{"compound": "Li3 Mg1 Ru4 Zn4", "space_group": "Cm", "method": "PBEsol", "volume [Å³/atom]": 13.3}
{"compound": "Mg2 O3 S2 Zn3", "space_group": "P1", "method": "MACE-MPA-0 (machine-learned potential)", "formation energy [eV/atom]": -1.58}
{"compound": "Au3 Eu1 Ga1", "space_group": "I4mm", "method": "r²SCAN", "formation energy [eV/atom]": -0.61}
{"compound": "Th4N2Sb2SO", "space_group": "C222", "method": "HSE06", "formation energy [eV/atom]": -1.88}
{"compound": "As2 Ga3 P1", "space_group": "C2/m", "system": "C2/m order with 56% unlike pairs", "method": "PET-OMat-S (machine-learned potential)", "remark": "doubtful", "volume [Å³/atom]": 18.8}
{"compound": "Mg1 O3 Zn2", "space_group": "P3m1", "observed": "Mg1 O3 Zn2 (alloy, P63mc): band gap = 3.99 eV (film, optical transmission)", "method": "evGW0@PBEsol", "theoretical smallest direct gap [eV]": 3.245}
{"compound": "Co5Al3", "space_group": "Cmmm", "method": "LDA", "remark": "doubtful: it includes the strain energy of another functional's geometry", "formation energy [eV/atom]": -0.40}
{"compound": "SiGeC2", "space_group": "P3m1", "method": "PBEsol", "hole mass (harmonic mean over directions) [m_e]": 0.571}
{"compound": "Cu1 Pd5", "space_group": "P4/mmm", "method": "PBEsol", "elastic constant C33 [GPa]": 227.2, "elastic constant C44 [GPa]": 88.14, "Poisson's ratio (Hill average)": 0.375, "longitudinal speed of sound in a polycrystal [km/s]": 4.806, "transverse speed of sound in a polycrystal [km/s]": 2.150, "elastic Debye temperature [K]": 299.4}
{"compound": "Co1 Ni1 Sb4 V2", "space_group": "P-3m1", "system": "+0.75% biaxial strain in the (0001) plane", "method": "PBEsol", "volume [Å³/atom]": 17.9}
{"compound": "Cr1 Sc1 W4", "space_group": "Cm", "system": "at 1.5 GPa", "method": "LDA", "density of states within about 0.2 eV of the Fermi level [states/eV per atom]": 0.723}
{"compound": "KTP-type RbTiPO5", "system": "at 10 GPa", "method": "r²SCAN", "remark": "doubtful", "electron effective mass [m_e]": 2.14}
{"compound": "Au1 K1 P1 Se3", "space_group": "C2/m", "system": "+2.4% uniaxial strain along [100], other dimensions held", "observed": "unstrained Au1 K1 P1 Se3 (C2/m): band gap = 1.93 eV (powder, 295 K, diffuse reflectance absorption edge)", "method": "HSE06", "theoretical band gap [eV]": 2.05}
{"compound": "Co2 Ni1 Pt2", "space_group": "Imm2", "method": "PBEsol", "density of states within about 0.2 eV of the Fermi level [states/eV per atom]": 1.129, "spin polarisation near the Fermi level [%]": -59.62, "largest spin moment on one atom [μB]": 1.795}
{"compound": "Bi1 F3", "space_group": "Cmcm", "observed": "Bi1 F3 (cubic, Fm-3m): refractive index = 1.74 (at 589 nm)", "method": "rev-vdW-DF2", "onset of strong absorption (10 per μm) [eV]": 5.282, "reflectance at 589 nm [%]": 11.13, "refractive index at 589 nm": 2.002, "extinction coefficient at 589 nm": 0.000, "refractive index at 193 nm": 2.553, "extinction coefficient at 193 nm": 1.204}
{"compound": "ordered Mg0.5Zn0.5Pt3", "space_group": "Fm-3m", "system": "-2.4% biaxial strain in the (111) plane, other dimensions held", "method": "r²SCAN+SOC", "density of states within about 0.2 eV of the Fermi level [states/eV per atom]": 0.809, "energy relative to the unstrained cell [meV/atom]": 30.25, "mean in-plane stress, positive in tension [GPa]": -14.60}
{"compound": "Ag1 Rh7", "space_group": "Fm-3m", "method": "BEEF-vdW", "formation energy [eV/atom]": 0.14}
{"compound": "Pb4 S6 Se1 Sn3", "space_group": "Cm", "system": "-2% uniaxial strain along [010]", "method": "HSE06", "theoretical smallest direct gap [eV]": 0.437, "energy relative to the unstrained cell [meV/atom]": 1.899, "uniaxial stress, positive in tension [GPa]": -1.163}
{"compound": "CdHfO3", "space_group": "R-3", "system": "on the lattice of CaHfO3", "method": "PBEsol", "mean distance to the nearest neighbour [Å]": 2.086, "mean distance from the Cd site to its 6 nearest neighbours [Å]": 2.366}
{"compound": "U2Cu4P5", "space_group": "I4/mmm", "method": "PBEsol", "density of states within about 0.4 eV of the Fermi level [states/eV per atom]": 0.939, "spin polarisation near the Fermi level [%]": 51.39, "largest spin moment on one atom [μB]": 1.216}
{"compound": "Al1 Ni4 Ti2 Zn1", "space_group": "P-3m1", "method": "PBEsol", "lowest optical phonon at the zone centre (negative if imaginary) [cm⁻¹]": 95.82}
{"compound": "NiPdSn2", "space_group": "P21/m", "method": "PBEsol", "volume [Å³/atom]": 17.4}
{"compound": "Ag1 Ba2 O4 Y1", "space_group": "P4/mmm", "method": "PBEsol", "volume [Å³/atom]": 19.7}
{"compound": "Cl3 Cs1 Ga1", "space_group": "Pm-3m", "system": "started as P1", "method": "PBEsol", "energy relative to the Pm-3m structure [meV/atom]": 0.00, "Poisson's ratio (Hill average)": 0.298, "longitudinal speed of sound in a polycrystal [km/s]": 3.885, "transverse speed of sound in a polycrystal [km/s]": 2.083, "elastic Debye temperature [K]": 232.6}
{"compound": "C10H12N2", "space_group": "P21/c", "system": "at 1.5 GPa", "method": "HSE06+D3(BJ)", "electron effective mass [m_e]": 1.17}
{"compound": "C10H8BrN3O2", "space_group": "P21/m", "system": "-1% biaxial strain in the (001) plane", "method": "TPSSh", "theoretical smallest direct gap [eV]": 3.137}
{"compound": "Sc2CuAgO4", "space_group": "C2/m", "system": "at 1.5 GPa", "method": "HSE06", "theoretical smallest direct gap [eV]": 3.812}
{"compound": "ordered AlP0.5As0.5", "space_group": "P-4m2", "method": "GFN1-xTB (tight binding)", "remark": "without LO-TO splitting", "highest zone-center phonon [cm-1]": 389}
{"compound": "Bi2 Ca1 O6", "space_group": "P-31m", "method": "WC", "lowest optical phonon at the zone centre (negative if imaginary) [cm⁻¹]": 65.04}
{"compound": "Ti2CuAl4", "space_group": "R-3m", "method": "SevenNet-0 (machine-learned potential)", "remark": "doubtful: it relaxed to a cell whose proportions differ from the given one's by over 8%", "lowest optical phonon at the zone centre (negative if imaginary) [cm⁻¹]": 70.38}
{"compound": "Ag2 Se1 Si1 Sr1 Te3", "space_group": "P1", "method": "TASK", "electron effective mass [m_e]": 0.40}
{"compound": "CoNi2", "space_group": "Cmcm", "method": "HSE06", "theoretical band gap [eV]": 0.00}